Calculated properties

V5W5Si6 [Cm]
functional: DFT-r2SCAN
G-modulus: 140 GPa
Young's modulus (Y): 352 GPa

AgThPa2N5 [R3m]
functional: DFT-r2SCAN
G-modulus: 35 GPa
Young's modulus (Y): 98 GPa

GaAlTe2 [P63mc]
functional: r2SCAN+rVV10
G-modulus: 16 GPa
Young's modulus (Y): 41 GPa

Cu5MgGe2O8 [C2/m]
functional: DFT-r2SCAN
G-modulus: 55 GPa
Young's modulus (Y): 147 GPa

In3NaRb2Te6 [Ibam]
functional: r2SCAN+rVV10
G-modulus: 13 GPa
Young's modulus (Y): 32 GPa

V2Ir2Ge9 [Imm2]
functional: DFT-r2SCAN
G-modulus: 55 GPa
Young's modulus (Y): 140 GPa

Pr2FeAlN4 [P21/m]
functional: DFT-r2SCAN
G-modulus: 85 GPa
Young's modulus (Y): 218 GPa

LiSbSe2 [Fd-3m]
functional: r2SCAN+rVV10
G-modulus: 28 GPa
Young's modulus (Y): 69 GPa

Al7O3(PO4)5 [P1]
functional: DFT-r2SCAN
G-modulus: 28 GPa
Young's modulus (Y): 69 GPa

Tb2PS [R-3m]
functional: DFT-r2SCAN
G-modulus: 63 GPa
Young's modulus (Y): 155 GPa

CuNa2O4Zr [C2/m]
functional: r2SCAN+U
G-modulus: 60 GPa
Young's modulus (Y): 150 GPa

InGaSe2 [R3m]
functional: DFT-r2SCAN
G-modulus: 13 GPa
Young's modulus (Y): 32 GPa

AgCsHgLa2Te5 [P2_1/c]
functional: DFT-r2SCAN
G-modulus: 14 GPa
Young's modulus (Y): 34 GPa

As2CsZn2 [I4/mmm]
functional: DFT-r2SCAN
G-modulus: 20 GPa
Young's modulus (Y): 50 GPa

HfO8W2 [C2/c]
functional: DFT-r2SCAN
G-modulus: 37 GPa
Young's modulus (Y): 91 GPa

Bi28K4Sn11Sr28 [P-4]
functional: r2SCAN+rVV10
G-modulus: 12 GPa
Young's modulus (Y): 32 GPa

MoO3-II [P2_1/m]
functional: r2SCAN+rVV10
G-modulus: 49 GPa
Young's modulus (Y): 116 GPa

MgO6V2 [C2/c]
functional: r2SCAN+U
G-modulus: 5.4 GPa
Young's modulus (Y): 13.2 GPa

B4MgN2Sc2Ti [R-3m]
functional: DFT-r2SCAN
G-modulus: 169 GPa
Young's modulus (Y): 393 GPa

NiSiTe [Pbca]
functional: DFT-r2SCAN
G-modulus: 69 GPa
Young's modulus (Y): 169 GPa

CuLi2S4V [P222]
functional: DFT-r2SCAN
G-modulus: 9 GPa
Young's modulus (Y): 23 GPa

GeSbAsTe [R3m]
functional: r2SCAN+rVV10
G-modulus: 22 GPa
Young's modulus (Y): 54 GPa

Hf3Ni3Sb4 [I-43d]
functional: DFT-r2SCAN
G-modulus: 71 GPa
Young's modulus (Y): 181 GPa

Hf2O13Ta2Zr2 [C2/m]
functional: DFT-r2SCAN
G-modulus: 48 GPa
Young's modulus (Y): 132 GPa

CaLaSe2 [P4/mmm]
functional: DFT-r2SCAN
G-modulus: 37 GPa
Young's modulus (Y): 92 GPa

TlYSiO4 [Pnma]
functional: DFT-r2SCAN
G-modulus: 31 GPa
Young's modulus (Y): 84 GPa

PtSeS [F-43m]
functional: r2SCAN+rVV10
G-modulus: 27 GPa
Young's modulus (Y): 71 GPa

BeGaNi2 [Fm-3m]
functional: DFT-r2SCAN
G-modulus: 41 GPa
Young's modulus (Y): 115 GPa

m-HfO2
functional: DFT-r2SCAN
G-modulus: 103 GPa
Young's modulus (Y): 265 GPa
lab value: shear modulus 109.2 GPa (powder, sonic resonance at room temperature), Young's modulus 240 GPa (monoclinic, 298 K)

HLiMgO4Ta2 [P-6c2]
functional: DFT-r2SCAN
G-modulus: 88 GPa
Young's modulus (Y): 220 GPa

O4SnW [Pnna]
functional: r2SCAN+U
G-modulus: 45 GPa
Young's modulus (Y): 114 GPa

N8TaZr7 [P-6m2]
functional: DFT-r2SCAN
G-modulus: 168 GPa
Young's modulus (Y): 417 GPa